Calculated properties

compound  space group  system  lab value  theory  calculated direct gap Eg^dir [eV]
jadarite (NaLiHSiB₃O₈)  -  -  -  DFT (r2SCAN)  6.02
scheelite-type CaMoO4  I41/a  -  band gap = 3.87 eV (powder, optical band gap)  hybrid DFT (HSE06)  5.06
chalcopyrite lithium gallium ditelluride  #122  r2SCAN+rVV10 optimized structure  band gap = 2.31 eV (chalcopyrite)  G0W0@HSE06  3.18
monoclinic silver orthovanadate  -  -  -  DFT-PBE  1.29